DFT results

Task: estimate the r2SCAN+D4 result for trigonal copper monotelluride (CuTe) in #156.
Answer: average volume per atom 23.7 Å3/atom
Experimentally, CuTe (Pmmn) has a volume of 22.45 Å³/atom (diffraction).

Q: What does HSE06 give for triclinic Li3Pr8CuTa4O24 in #2 (remark: 4f levels left out)?
A: The calculated energy band gap is 2.62 eV.

Q: What does HSE06 give for triclinic MgSn2F10·2H2O in #2?
A: The calculated energy band gap is 7.01 eV.

Q: What does r2SCAN give for monoclinic NbS2I2 in #12?
A: The ρ is 4.41 g/cm3 and the cohesion energy is 3.75 eV per atom.

Q: What does r2SCAN give for Mg3Ni2 in P42/mnm?
A: The G-modulus is 28 GPa and the modulus of elasticity is 75 GPa.

Task: estimate the r2SCAN result for BaMg2N2 in Pnma.
Answer: ρ 4.72 g/cm3, decomposition energy ΔE_d (compound minus competing phases) 90 meV/atom and cohesion energy 3.75 eV per atom

Q: What does r2SCAN+rVV10 give for hexagonal Ti4S5 in #194?
A: The heat of formation is -1.59 eV per atom.

Task: estimate the r2SCAN+U result for triclinic NiNb7V7AsO32 in #1.
Answer: decomposition energy ΔE_d (compound minus competing phases) 45 meV/atom

Task: estimate the r2SCAN+U+rVV10 result for trigonal LiVF6 in #163.
Answer: heat of formation -2.88 eV per atom

Task: estimate the r2SCAN+rVV10 result for hexagonal BaLa3S4 in #194.
Answer: bulk modulus B 74 GPa

Q: What does HSE06 give for monoclinic Zn3SeS2 in #9?
A: The calculated energy band gap is 2.90 eV.

Task: estimate the r2SCAN+rVV10 result for orthorhombic Rb2CaSnO4 in #60.
Answer: average volume per atom 15.7 Å3/atom

Q: What does r2SCAN give for HfOTe in P4/nmm?
A: The heat of formation is -2.35 eV per atom.

Task: estimate the HSE06 result for rhombohedral Mg6CoO7 in #148.
Answer: calculated energy band gap 4.54 eV

Q: What does a learned potential, on slabs that it relaxed and DFT didn't give for hexagonal Ba3Ta6Si4O26 in #189?
A: The Wulff-averaged surface energy from slabs optimized by a machine learning interatomic potential without DFT relaxation is 1.34 J/m², the relative area of the predominant {hkl} family on the equilibrium crystal shape (ECS), from MLIP-optimized slabs without DFT reoptimization is 62 %, the flatness of the equilibrium crystal shape from slabs relaxed with a machine-learning potential rather than DFT is 1, the elongation of the Wulff construction from slabs optimized with a machine learning interatomic potential but not with DFT is 1.1 and the Wulff shape sphericity (MLIP-relaxed slabs, no DFT relaxation) is 0.88.

Q: What does G0W0@r2SCAN give for tetragonal La2BiInO7 in #91?
A: The calculated direct–fundamental quasiparticle gap difference (G₀W₀, electron–hole interaction neglected) is 0.00 eV.

Task: estimate the HSE06 result for hexagonal CuAuAl2O4 in #187.
Answer: calculated minimum direct band gap 2.83 eV and calculated electronic band gap E_g with SOC included 2.12 eV

Q: What does r2SCAN give for orthorhombic Zr12Si8SeS3 in #59?
A: The ρ is 5.76 g/cm3, the decomposition energy ΔE_d (compound minus competing phases) is 39 meV/atom, the cohesion energy is 6.09 eV per atom and the DOS at the Fermi level is 0.34 per eV per atom.

Task: estimate the DD-r2SCANH with spin-orbit coupling result for orthorhombic Pb2HfO6 in #60.
Answer: calculated energy band gap 2.48 eV

Task: estimate the RPBE result for the (210) face of orthorhombic MoFeP in #62 (remark: on (210), next to Fe and Mo).
Answer: RPBE activation energy for N2* dissociation 1.39 eV, activation barrier E_a for dissociating gaseous N2 on the surface, calculated with the RPBE functional 1.04 eV, final-state energy E_FS for N2 dissociation (adjacent fragments, RPBE) 0.50 eV and transition-state energy E_TS for dissociative adsorption of N2 with the RPBE functional 1.04 eV

Q: What does r2SCAN+rVV10 give for β-silver telluride?
A: The average volume per atom is 23.1 Å3/atom.
Experiment gives it a volume of 22.58 Å³/atom (295 K, diffraction).

Task: estimate the r2SCAN, with faces that a learned potential relaxed and DFT didn't result for tetragonal AlTi2O5F in #87.
Answer: E_f (5 nm NP, from slabs relaxed by MLIP, not DFT) -3.270 eV per atom

Q: What does r2SCAN give for Hf3Rh2Bi2 in I4/mmm?
A: The G-modulus is 16 GPa and the modulus of elasticity is 44 GPa.

Q: What does r2SCAN+U give for triclinic NiFeTi2O6 in #2?
A: The G-modulus is 68 GPa and the modulus of elasticity is 183 GPa.